Calculated properties

crystal & space group & system & method & calculated band gap [eV] & expt. \\
\hline
NbRu$_{2}$ & Fd$\bar{3}$m & - & PBE & 0.00 & - \\
SrCaPt3O8 & R3m & -2.4% uniaxial strain along [11-20], other dimensions held & HSE06@PBE & 2.57 & - \\
H2CdO2 & P-3m1 & +0.5% biaxial strain in the (0001) plane & TASK & 3.49 & H2CdO2 (P-3m1): band gap = 4.45 eV (nanostructure, 40 nm, optical absorption) \\
SnTiO2Se & Pmm2 & at 20 GPa & HSE06 & 0.00 & - \\
GeSi$_{2}$O$_{6}$ & C222 & under 9 GPa pressure & HSE06 & 6.77 & - \\
rock-salt PbTe & - & - & GW (G0W0 from PBEsol) & 1.15 & band gap = 0.31 eV (cubic, 298 K) \\
Pb$_{3}$Zr$_{2}$Te$_{7}$ & I4/mmm & - & r2SCAN+SOC & 0.00 & - \\
BaCd$_{4}$La & F$\bar{4}$3m & - & AM05 & 0.00 & - \\
InGaAl2P4 & P3m1 & +3% biaxial strain in the (0001) plane, other dimensions held & PBE0 & 2.30 & - \\
WO$_{3}$ & P4/nmm & - & HSE06@PBE & 2.20 & WO3 (P21/c): band gap = 2.7 eV (indirect) \\
alpha-HgI$_{2}$ & P4$_{2}$/nmc & (001) in-plane biaxial strain of +1.2% & PBE+D3(BJ) & 1.02 & unstrained HgI2 (tetragonal, P42/nmc): band gap = 2.13 eV (298 K) \\
In$_{6}$TeSe$_{2}$S$_{3}$ & Cm & - & RPBE+D3 & 0.52 & - \\